- mercurous fluoride [I4/mmm]: DFT (LDA) volume 16.1 Å³ per atom [observed: volume 18.25 Å³/atom (diffraction)]
- La3YO6 [P3m1]: DFT (LDA) volume 15.1 Å³ per atom
- TiSnS4 [P-3m1], +1.5% biaxial strain in the (0001) plane: MACE-MPA-0+D3(BJ) (machine-learned potential) volume 20.7 Å³ per atom
- AlAsSiSe [P3m1], -1% uniaxial strain along [11-20]: rVV10 (remark: without LO-TO splitting) highest zone-center phonon frequency 477 cm⁻¹
- Sr4PbS5 [I4/mmm]: WC mean electron effective mass 0.21 electron masses
- YMgRh2Ge2 [P-3m1]: BEEF-vdW formation energy -0.75 eV per atom
- ordered Cu2HgSi0.5Ge0.5S4 [Pm]: DFT-r2SCAN density 5.373 g/cm³, mean distance to the nearest neighbour 2.263 Å, lattice constant a 6.290 Å, lattice constant b 7.658 Å, lattice constant c 6.496 Å, β of the conventional cell 90.06 °
- Cu2GeS2Te [Imm2], -1% uniaxial strain along [010]: HSE12s computed band gap 1.15 eV
- Sr2Ir3Ge [R-3m]: SevenNet-l3i5 (machine-learned potential) elastic constant C44 36.17 GPa, Poisson's ratio (Hill average) 0.335, longitudinal speed of sound in a polycrystal 3.888 km/s, transverse speed of sound in a polycrystal 1.937 km/s, elastic Debye temperature 240.3 K
- ordered Ga0.25Al0.75As0.75P0.25 [R3m]: r2SCAN+SOC computed band gap 1.57 eV
- LaNi2Mg [R-3m]: DFT-HSE06 volume 19.4 Å³ per atom
- AgHgSbO4 [I-4]: TM density of states within about 0.2 eV of the Fermi level 0.143 states/eV per atom
- FeAlO4 [P2_1/c]: DFT-HSE06 (remark: not the ground state) largest spin moment on one atom 2.530 μB
- Al5N2P2As [Imm2]: DFT (LDA) volume 15.6 Å³ per atom
- AlBNP [Pmc2_1], -1.5% equibiaxial strain in (100): PET-OMat-S+D3(BJ) (machine-learned potential) mean lattice thermal conductivity at 300 K 70.74 W/(m K), mean lattice thermal conductivity at 300 K with a single isotope of each element 71.53 W/(m K)
- LiCuF2 [R-3m]: RPA@r2SCAN formation energy -2.20 eV per atom